Li4Sr4Ga3AlN8 in P1
functional: r2SCAN meta-GGA
E_f: -0.83 eV/atom

ordered W5ReGe0.5Si0.5 in Pmma
functional: r2SCAN meta-GGA
density ρ: 17.86 g/cm3
decomposition energy (negative if stable): 46 meV per atom
energy of cohesion: 7.39 eV/atom
density of states at the Fermi energy: 0.48 per eV per atom

CaSiP2 in Fdd2
functional: r2SCAN meta-GGA
density ρ: 2.48 g/cm3
energy of cohesion: 4.19 eV/atom

wurtzite BAs
functional: r²SCAN's harmonic phonons, and in part a learned potential's expansion of a structure that it relaxed and DFT didn't
zero-point renormalization of the band gap (r2SCAN phonons): -90 meV
band-gap shift ΔEg at room temperature from the static-lattice value, using r2SCAN phonons: -124 meV
band gap temperature coefficient near 300 K (r2SCAN phonons): -0.202 meV/K

HgGaF5 in C2/c, (10-2) face
functional: r²SCAN+rVV10
surface energy γ: 0.56 J/m²

CoTi2Se4 in C2/m
functional: r2SCAN meta-GGA
average volume per atom: 19.0 Å³ per atom

SrMgGe in P4/nmm
functional: r2SCAN meta-GGA
average volume per atom: 26.1 Å³ per atom

Ca4ZrN4 in I4/m
functional: r²SCANh
net spin moment: 0.00 μB/atom

TiFe3Co8Ge4 in Pm-3m
functional: r2SCAN meta-GGA
K0: 207 GPa

Cd(OH)Cl in R3m
functional: r²SCAN+rVV10
electron density-of-states effective mass: 0.32 m_0
hole DOS mass: 8.63 m_0
minimum energy separation to the next conduction band for states near the CBM: 3.90 eV
lightest principal electron mass: 0.32 m_0
electron effective mass in the heaviest direction: 0.33 m_0
abs(Ec↑ − Ec↓): 0.00 eV

CsSc5Hf2Te12 in P-3
functional: r²SCAN+rVV10
mean surface energy of the equilibrium morphology: 0.35 J/m²
Wulff area fraction of the main facet family: 54 %
flatness of the Wulff construction: 2.58
elongation of the Wulff polyhedron: 1
sphericity of the Wulff shape: 0.79
formation energy at a particle size of 5 nm: -1.189 eV/atom

LiGaO2 in Pmc21
functional: r²SCAN+rVV10
net spin moment: 0.00 μB/atom

NaBa3TaO6 in R-3c
functional: an estimate of Ce³⁺'s light (r²SCAN+U ΔSCF and a learned potential's force constants, scaled to measurement)
predicted energy of the 5d–4f luminescence of Ce³⁺: 2.72 eV

Na2SrV4O12 in P4/nbm
functional: HSE06 hybrid DFT
theoretical electronic band gap: 4.58 eV

CsBa2LaGe4 in Pmmn
functional: r2SCAN meta-GGA
shear modulus G: 17 GPa
E-modulus: 42 GPa

Sc3Zr6C8 in R3
functional: r2SCAN meta-GGA
net spin moment: 0.05 μB/atom

CaYMgTaO6 in Pc, (010) face, against: SiC
functional: band alignment (HSE06, as a correction to r²SCAN)
remark: about 0.4 eV more on a face of like energy
hole barrier height Φh from cubic-phase SiC (HSE06): 1.18 eV
HSE06 limiting barrier height for carriers from cubic SiC at the most stable facet: 1.18 eV

Ge3Se4 in C2/m, (110) face
functional: r2SCAN meta-GGA
surface energy γ: 0.13 J/m²

ordered HfGe0.5Si0.5 in Pmma, (001) face, slab: large
functional: r2SCAN meta-GGA
adsorption energy E_ads of H at the r2SCAN level: 0.25 eV

Cu2AuZn3 in Immm, (132) face
functional: r2SCAN meta-GGA
surface energy γ: 1.08 J/m²

Ba2CaO2I2 in I4/mmm
functional: DD-r²SCANH with spin-orbit coupling
DD-r²SCANH Eg(min. direct) − Eg(fundamental): 0.15 eV

CuAlBr4 in Pnma, selenium replacing bromine (SeBr)
functional: the study of a defect (r²SCAN+rVV10, against HSE06's band edges)
defect formation energy (DFE) with EF at the center of the band gap, under defect-favoring growth conditions: 1.09 eV

Si3O3N2 in Cmc21
functional: r2SCAN meta-GGA
hole self-trapping energy: 0.40 eV
hole polaron level depth (ε_pol − E_VBM): 1.39 eV

Zn15Ni13Al2O30(OH)2 in Cm
functional: r²SCAN+U
shear modulus G: 65 GPa
E-modulus: 175 GPa